Cu2RbBr3 in Cmcm | HSEsol | volume per atom: 27.8 A^3/atom
SnPtLi4 in P6/mmm | r²SCAN | volume per atom: 15.4 A^3/atom
WSeS in Pnma | r2SCAN+rVV10 | volume per atom: 19.5 A^3/atom
Ga2FeO4 in P2_1/m | r2SCAN+U | volume per atom: 13.1 A^3/atom
AlMnLiH7 in P1, no spin | r²SCAN | volume per atom: 9.0 A^3/atom
Si2O3ClF in Pmn2_1 | r2SCAN+rVV10 | volume per atom: 15.1 A^3/atom
(C5H10PN)(CH2PN) in P1 | r2SCAN+D4 | volume per atom: 10.8 A^3/atom
NbLi3S4 in Pmn2_1 | r²SCAN | volume per atom: 17.8 A^3/atom
Co2YBaO6 in P4/mmm | r²SCAN | volume per atom: 11.1 A^3/atom
Sc5Cl8 (pentascandium octachloride) in C2/m | r²SCAN | volume per atom: 24.6 A^3/atom
cubic perovskite CuLaO3 | HSE | volume per atom: 11.3 A^3/atom [measured: CuLaO3 (P4/mmm): volume 11.59 Å³/atom (diffraction)]
LiBe2BO4 in Pmn21 | r²SCAN | volume per atom: 7.0 A^3/atom
alpha-hafnium nitride iodide | r2SCAN+D4 | volume per atom: 24.1 A^3/atom
Na2CoF6 in P42/mnm | PBE+U | volume per atom: 13.7 A^3/atom
Al2Ni in I4/mcm | GGA-PBE | volume per atom: 14.0 A^3/atom
P (phosphorus) in I4/mmm | optB86b-vdW | volume per atom: 15.5 A^3/atom [measured: P (Cmce): volume 19.03 Å³/atom (293 K, diffraction)]